{"compound": "Mn4Al3Si", "space_group": "P4/mmm", "method": "DFT-LDA", "magnetic moment [Bohr magnetons per atom]": 0.70}
{"compound": "spinel Ni2GeO4", "system": "+2% biaxial strain in the (001) plane", "method": "hybrid DFT (HSE06)", "magnetic moment [Bohr magnetons per atom]": 0.57}
{"compound": "Mn3Pb", "space_group": "P4mm", "method": "WC", "magnetic moment [Bohr magnetons per atom]": 0.00}
{"compound": "RbFeSe2", "space_group": "I-4m2", "method": "DFT (r2SCAN)", "remark": "not the ground state; doubtful: it relaxed to a cell whose proportions differ from the given one's by over 8%", "magnetic moment [Bohr magnetons per atom]": 1.22}
{"compound": "Mn3Mo", "space_group": "Immm", "method": "DFT (r2SCAN)", "remark": "doubtful", "magnetic moment [Bohr magnetons per atom]": 2.05}
{"compound": "NdTeF", "space_group": "Cmme", "method": "hybrid DFT (HSE06)", "magnetic moment [Bohr magnetons per atom]": 0.00}
{"compound": "Ca2Fe4B4ON", "space_group": "Cmmm", "method": "PBEsol+SOC", "magnetic moment [Bohr magnetons per atom]": 0.41}
{"compound": "NaIrF6", "space_group": "R-3", "method": "r2SCAN+rVV10", "magnetic moment [Bohr magnetons per atom]": 0.25}
{"compound": "CoGa2Se4", "space_group": "I-42m", "system": "+1.5% biaxial strain in the (001) plane", "method": "rev-vdW-DF2+U+SOC", "magnetic moment [Bohr magnetons per atom]": 0.00}
{"compound": "L21 MnFe2Si", "system": "+1.6% biaxial strain in the (110) plane, other dimensions held", "method": "PBEsol+SOC", "magnetic moment [Bohr magnetons per atom]": 0.75, "expt.": "unstrained MnFe2Si (Fm-3m): saturation moment per atom = 0.625 μB (isothermal magnetization at 100 K)"}
{"compound": "Mg2V2I3Br5", "space_group": "Cm", "method": "SCAN0", "remark": "not the ground state", "magnetic moment [Bohr magnetons per atom]": 0.50}
{"compound": "TiVBr6", "space_group": "P-31m", "system": "on the lattice of HfVBr6", "method": "PBEsol+SOC", "magnetic moment [Bohr magnetons per atom]": 0.00}